Calculated properties

Crystal, Space group, Case, measured, Theory, V/N [Å³/atom]
Al2GaN3, "P-3m1, #164", -, -, PET-OMat-S+D3(BJ) (machine-learned potential), 9
Mg2Pb, "Fm-3m, #225", -, volume 26.62 Å³/atom (diffraction), PET-OMAD-S (machine-learned potential), 27
Ta2NbCN2, "Amm2, #38", -, -, PET-OMat-S (machine-learned potential), 12
W2BSi, "P-6m2, #187", -, -, DFT-PBE, 13
B19 MoPt, -, -, -, vdW-DF, 16
face-centered cubic Sr, -, -, volume 56.32 Å³/atom (diffraction), DFT (LDA), 48
TaMoN, "R3m, #160", -, TaMoN (P4/nmm): volume 12.34 Å³/atom (diffraction), PET-OMat-S (machine-learned potential), 13
bcc K, -, -1% uniaxial strain along [110], "unstrained K (Im-3m): volume 72.23 Å³/atom (78 K, diffraction)", DFT-PBEsol, 72
GaAl2As3, "P3m1, #156", -, -, GFN1-xTB (tight binding), 22
GaBPSb, "P3m1, #156", -4.5% uniaxial strain along [0001], -, MACE-MPA-0 (machine-learned potential), 19
AgPb3, Pm-3m, -, -, TPSS, 27
Pb2SnS3, "I4/mmm, #139", -, -, DFT-PBEsol, 25